First-principles data

When the (001) Cs2Mg3SnP4 surface (space group Cm) is calculated with r²SCAN (remark: may be polar), the γ_surf is 0.41 J/m^2. We ran r²SCAN on AuSi (space group Pnma) and found that its density is 9.93 g/cm³, its energy above the lowest-energy combination of other phases is 137 meV atom⁻¹, its cohesive energy is 3.90 eV per atom and its density of states at the Fermi energy is 0.43 per eV per atom. We ran r²SCAN on CoPd3Bi8 (space group P2/m) and found that its electrical resistivity at 300 K is 26.5 μΩ-cm. We ran r²SCAN+rVV10 on Ca3Ga2O6 (space group I4/mmm) and found that its bulk modulus B is 144 GPa. When the (001) surface of RbAlP (space group C2/m) is calculated with r²SCAN+rVV10, the ionization energy is 1.16 eV. When chalcopyrite CuGaTe2 (space group I-42d) is calculated with strained cells' levels (r²SCAN, without spin-orbit coupling), the CBM deformation potential E_def is 7.0 eV. When orthorhombic Ca3Mn2O7 (space group Cmc2_1) is calculated with r²SCAN+U, the site magnetic moment (max.) is 2.52 μB, the saturation magnetic polarisation Js is 0.00 T and the energy change from FM to the most stable non-FM ordering is -25 meV per magnetic atom. We ran r²SCAN+U on PaVO5 (space group Pma2) and found that its bulk modulus B is 162 GPa. When chalcopyrite MgSiAs2 is calculated with r²SCAN, the high-frequency dielectric constant ε∞ (r2SCAN) is 8.66. When the (10-10) SrCo2In9 surface (space group P6/mmm) (nonmagnetic calculation) is calculated with GGA-PBEsol, the work function Φ is 3.46 eV. When TmNi6Ge6 (space group Immm) is calculated with r²SCAN, the bandwidth of hyperbolic dispersion is 0.00 eV, the chroma C* is 5, the perceptual lightness L* is 75.5, the a* (CIE 1976 L*a*b*) is 0.00, the b* component in CIE L*a*b* color space is 5 and the smallest principal plasma frequency ħω_p is 2.51 eV. We ran HSE06 with spin-orbit coupling where it matters, averaged at 300 K, over all directions on Ga4GeSb2Te (space group I-42m) (carriers: holes) and found that its HSE06 mean hole effective mass mh* is 0.28 m₀. We ran r²SCAN+rVV10 on the (110) Hg5Pb surface (space group Pmmn) and found that its work function Φ is 4.31 eV. When Tb2SeS (space group I4_1/amd) is calculated with LDA, the μs (repulsion due to spin fluctuations) is 0.06. We ran r²SCAN on the (105) surface of Ba2MnCd2As2O2 (space group I4/mmm) and found that its ionization energy is 3.40 eV. We ran G0W0 from r²SCAN (with r²SCAN's spin-orbit coupling added) on CdAsP (space group C2) and found that its calculated Eg^dir (G0W0+SOC) is 1.83 eV and its calculated minimum direct gap minus fundamental gap from G0W0 with spin-orbit coupling is 0.58 eV. When the (20-21) ScHf5 surface (space group P-62m) is calculated with r²SCAN, the work function Φ is 3.42 eV. When the (001) surface of Li3YMg4 (space group P4/mmm) is calculated with r²SCAN, the γ_surf is 0.66 J/m^2. When LaNiCuSn2 (space group P4/nmm) is calculated with r²SCAN, the calculated band gap Eg is 0.00 eV. Experimentally, SrGa2B2O7 (Cmcm) has a volume of 11.67 Å³/atom (diffraction). When SrGa2B2O7 (space group Cmcm) is calculated with r²SCANh, the mean atomic volume is 11.6 Å³/atom. We ran r²SCAN+rVV10 on the (30-1) YSc3O6 surface (space group P2_1/m) and found that its γ_surf is 1.42 J/m^2. We ran r²SCAN on TiIn (space group P4/mmm) and found that its calculated band gap Eg is 0.00 eV. We ran r²SCAN on Pt2Cu3 (space group R-3m) and found that its bandwidth of hyperbolic dispersion is 0.00 eV, its chroma C* is 8, its perceptual lightness L* is 86, its a* (CIE 1976 L*a*b*) is 1, its b* component in CIE L*a*b* color space is 8 and its smallest principal plasma frequency ħω_p is 5.32 eV. When the (0001) PbGe(BO3)2 surface (space group R-3) is calculated with r²SCAN, the ionization energy is 5.45 eV.